Computed values

compound  symmetry  case  method  remark  result  observed
Cl₅STl₂V  #107  +3% equibiaxial strain in (001)  DFT-r2SCAN  -  volume 26 Å³ per atom  -
C₄Te₆  #14  pressurized to 2 GPa  HSE06+D3(BJ)  -  volume 23 Å³ per atom  -
BNi  #63  -  DFT-r2SCAN  -  lattice constant a 2.920 Å; lattice constant b 7.307 Å; lattice constant c 2.962 Å; density 7.306 g/cm³; mean distance to the nearest neighbour 1.934 Å  a = 2.925, b = 7.396, c = 2.966 Å (diffraction, on the paper's own axes), density 7.13 g/cm³ (CrB type)
LaO₄Ta  #61  +2.4% equibiaxial strain in (001)  DFT-PBEsol  -  hole mass (harmonic mean over directions) 0.941 m_e; energy relative to the unstrained cell 14.38 meV/atom; mean in-plane stress, positive in tension 6.594 GPa  -
Al₂Co₃  #123  under biaxial strain of +1.5% in the (001) plane, other dimensions fixed  MEAM (force field)  -  energy relative to the unstrained cell 5.893 meV/atom; mean in-plane stress, positive in tension 5.233 GPa  -
Hg₃MgSe₄  #42  -  SevenNet-l3i5 (machine-learned potential)  -  volume 30 Å³ per atom  -
Lu₂S₃  #166  -  rev-vdW-DF2  -  median energy of the optical transitions 5.363 eV  -
CdNZr₃  #63  -  r²SCAN+D3(BJ)-ATM  -  volume 18 Å³ per atom  -
Nb₂Se  #129  under biaxial strain of +2% in the (001) plane, other dimensions fixed  r²SCAN+rVV10  -  density of states within about 0.2 eV of the Fermi level 0.576 states/eV per atom  -
S₇SeSnZn₇  #156  -  DFT-PBEsol  doubtful: the gap is so narrow that the bands may be inverted  electron effective mass 0.87 electron masses  -
MgMnSi  #129  uniaxially strained by +2.4% along [001]  MVS  -  density of states within about 0.2 eV of the Fermi level 0.558 states/eV per atom; spin polarisation near the Fermi level -2.67 %; largest spin moment on one atom 2.836 μB  -
Li7Ni2  P-31m  -  DFT (LDA)  -  elastic constant C33 79.24 GPa; elastic constant C44 7.37 GPa; Poisson's ratio (Hill average) 0.383; longitudinal speed of sound in a polycrystal 4.740 km/s; transverse speed of sound in a polycrystal 2.064 km/s; elastic Debye temperature 294.9 K  -
BiF₆K  #148  -  DFT-r2SCAN  -  electron effective mass 1.11 electron masses  -
3C-SiC  F-43m  -  AM05  -  hole mass (harmonic mean over directions) 0.493 m_e  hole mass 0.45 m_e (3C)
MnCu5As  P4/mmm  -  DFT-r2SCAN  -  lattice constant a 3.742 Å; lattice constant c 6.831 Å; density 7.768 g/cm³; mean distance to the nearest neighbour 2.505 Å; shortest distance from As to its first shell of neighbours 2.465 Å; longest distance from As to its first shell of neighbours 2.465 Å  -
Cl₂H₅N  #44  -  DD-RSH-CAM  -  computed smallest direct gap 9.166 eV  -
GeHfRu  #62  -1% equibiaxial strain in (100)  r²SCAN+SOC  -  computed band gap 0.0 eV  -
MoPt2Se5Te  Cm  +0.75% uniaxial strain along [010]  optPBE-vdW  -  energy relative to the unstrained cell 0.379 meV/atom; uniaxial stress, positive in tension 0.694 GPa  -
CuFeO₃  #148  -  DFT-PBEsol  doubtful: the gap is so narrow that the bands may be crossed or inverted  computed band gap 0.0 eV  -
FeO₆Sr₂Zn  #225  -  SCAN  -  computed band gap 0.0 eV  -
Fe₂InY₂  #65  under biaxial strain of +1.6% in the (010) plane, other dimensions fixed  SevenNet-l3i5 (machine-learned potential)  -  energy relative to the unstrained cell 4.957 meV/atom; mean in-plane stress, positive in tension 2.266 GPa  -
Pb₄Si₃  #160  -  DFT-HSE06  -  computed band gap 0.0 eV  -
AlCl₄Hg₂Tl  #8  -  DFT-PBEsol  -  mean distance from the Tl site to its 8 nearest neighbours 3.238 Å  -
ZnRhTe  F-43m  on the lattice of MnRhTe  PBEsol+DMFT  -  largest lasting moment of a d shell in the paramagnet 0.059 μB; largest instantaneous moment of a d shell 1.054 μB; mass enhancement of the quasiparticles 1.070  -